Hf5C4O (R-3m), -1% uniaxial strain along [11-20] by PET-MAD-S 1.6 (machine-learned potential) → E(ε) − E(0) 1.456 meV/atom, σ_uniaxial (tensile > 0) -3.663 GPa
Ba6ScPbO2 (I4/mmm) by DFT-r2SCAN → average DOS within approximately ±0.4 eV of the Fermi level 1.061 states/eV per atom
ZrTa2Fe3 (P4/mmm) by DFT-PBEsol → net spin moment 0.32 μB per atom
CdHgSe2 (I-42d) by DFT-PBEsol → Voigt–Reuss–Hill shear modulus 14.69 GPa, E_VRH 40.26 GPa, C11 62.36 GPa, C12 46.31 GPa, C13 46.55 GPa, C33 62.79 GPa
C15H15N3O2 (P-1), at 3 GPa by PBEsol+D3(BJ) → hole effective mass (harmonic mean over directions) 2.232 m0
normal spinel Mg2TiO4 by DFT-PBEsol → volume per atom 10.5 Å³/atom
YCoZn4 (F-43m), at 2.5 GPa by optPBE-vdW → calculated smallest direct gap 0.609 eV
COS (R3m), at 2 GPa by TASK → calculated smallest direct gap 5.751 eV
C8H6O4S2W (P-1) by HSE06+D3 → unit cell dimension a 6.905 Å, b-axis length 7.662 Å, c 12.28 Å, density 2.396 g/cm^3, average nearest-neighbor distance ⟨d_NN⟩ 1.241 Å, shortest O–neighbor distance in the first coordination shell 1.145 Å; vs measured: a = 6.878, b = 7.6, c = 12.318 Å (single crystal, 100 K, single-crystal X-ray diffraction, on the paper's own axes)
C3H12AlN (R3m), +3.6% biaxial strain in the (11-20) plane by DD-r²SCANH → calculated bandgap 8.90 eV
delafossite CuGaO2 (R-3m), +2.25% shear strain between [1-100] and [0001] by PBEsol+D3 → E(ε) − E(0) 0.401 meV/atom, shear component of the stress tensor 0.510 GPa
Ba2Y2O5 (C2/m) by DFT-r2SCAN → density 5.655 g/cm^3, average nearest-neighbor distance ⟨d_NN⟩ 2.348 Å, unit cell dimension a 12.35 Å, b-axis length 4.301 Å, c 7.079 Å, conventional unit-cell parameter β 123.7 deg
ScTe (P63/mmc) by DFT-HSE06 → volume per atom 25.0 Å³/atom; vs measured: volume = 24.71 Å³/atom (293 K, diffraction)
La2Ni3 (Cmce), +1% uniaxial strain along [001] by DFT-r2SCAN → volume per atom 18.9 Å³/atom; vs measured: unstrained La2Ni3 (Cmce): volume = 19.68 Å³/atom (diffraction)
ordered Mo0.5W0.5N2 (P-6m2) by PBE0 → calculated bandgap 1.96 eV
GaAs (P2/m) by WC → average DOS within approximately ±0.2 eV of the Fermi level 0.454 states/eV per atom, Fermi-surface average of v_F 12.09 10⁵ m/s
Pt4In3Tl (Fmmm) by DFT-PBEsol → bulk elastic modulus 147 GPa
MgNiC2 (P4/nmm) by DFT-PBEsol (remark: without LO-TO splitting) → highest Γ-point phonon frequency 1520 1/cm
BeCd3SeTe3 (Amm2) by DFT-r2SCAN → hole effective mass (harmonic mean over directions) 0.258 m0
TaVSi6C8 (Pm), -3% uniaxial strain along [100] by PBEsol+DMFT → largest long-lived d-shell local moment in the paramagnetic state 0.389 Bohr magnetons, instantaneous d-shell moment (maximum over sites) 1.733 Bohr magnetons, mass enhancement factor 1.187
CsPbF3 (R3c) by SevenNet-0 (machine-learned potential) (remark: doubtful) → formation energy -2.52 eV atom⁻¹
C6H4S4 (P-1), at 1.5 GPa by HSE06+D3(BJ) (remark: without LO-TO splitting) → highest Γ-point phonon frequency 3265 1/cm
Ag2SbGaSe4 (Ama2) by EV93 → calculated smallest direct gap 0.458 eV
Cd3Al2O6 (R3m) by DFT-PBEsol → lowest zone-centre optic mode frequency (negative when imaginary) 21.02 1/cm
Fe2PtNi9 (Cmmm) by MACE-MPA-0 (machine-learned potential) → bulk elastic modulus 211 GPa
TiAu4 (Pnma) by PET-MAD-S 1.6 (machine-learned potential) (remark: without LO-TO splitting) → highest Γ-point phonon frequency 202 1/cm
ordered ZrS0.2Se1.8 (P3m1), at 4.5 GPa by rev-vdW-DF2 → calculated bandgap 0.00 eV
PbBeZn2S4 (P3m1), on the lattice of PbBeZn2Se4 by DFT-r2SCAN → calculated smallest direct gap 1.183 eV
Pt4CuZn3 (I4/mmm) by DFT-PBEsol → C33 230.5 GPa, C44 96.36 GPa, Poisson's ratio (Hill) 0.349, longitudinal wave speed c_L in a polycrystal 4.392 km/s, polycrystalline shear wave velocity 2.113 km/s, Debye temperature (elastic) 295.0 K
Ir2CoAl4 (P4/mmm) by DFT-r2SCAN → C13 139.8 GPa, C33 257.2 GPa, C44 86.79 GPa, largest single-site spin moment (m_max) 0.929 Bohr magnetons, Poisson's ratio (Hill) 0.315, longitudinal wave speed c_L in a polycrystal 5.518 km/s
Ba3Sr2CaPd3Ag3 (C2), +2% biaxial strain in the (100) plane, other dimensions held by rev-vdW-DF2 → average DOS within approximately ±0.4 eV of the Fermi level 0.512 states/eV per atom
HfCoCu4 (F-43m) by MS1 → average DOS within approximately ±0.2 eV of the Fermi level 0.590 states/eV per atom, near-E_F spin polarization -18.13 %, largest single-site spin moment (m_max) 1.721 Bohr magnetons